Simulation summary

| compound | symmetry | case | theory | cell volume per atom [Å^3/atom] | measured |
|---|---|---|---|---|---|
| Be4OF6 | #4 | - | r2SCAN | 9.5 | - |
| GdIr2Ge2 | #139 | - | r2SCAN | 17.7 | - |
| CuNb2S4 | #26 | - | r2SCAN+rVV10 | 18.1 | - |
| As4O4F12 | #2 | - | r2SCAN+D4 | 13.2 | - |
| ScUS3 | #63 | - | r2SCAN+rVV10 | 20.9 | - |
| La2CrReN6 | #225 | - | PBEsol | 11.5 | - |
| Al2CO (aluminium monoxycarbide) | #26 | - | r2SCAN | 11.1 | - |
| Mg3NiMn2O6 | P-3m1 | - | r2SCAN+U | 9.8 | - |
| BaMg2N2 | P-3m1 | no spin | r2SCAN | 15.7 | - |
| CrTiTe2 | #164 | - | r2SCAN | 23.5 | - |
| SrEu(CO3)2 | #160 | - | r2SCAN | 12.7 | - |
| Ra2HgGe | #225 | - | r2SCAN+rVV10 | 36.3 | - |
| Rb2Cu2TiS4 | #132 | - | r2SCAN+rVV10 | 22.5 | volume = 22.95 Å³/atom (153 K, diffraction) |
| MgFe3O5 | #63 | - | r2SCAN+U | 10.0 | - |
| Na3LuF6 | P-31c | - | r2SCAN | 13.8 | - |
| K2AgFeCl6 | #14 | - | r2SCAN+U+rVV10 | 24.4 | - |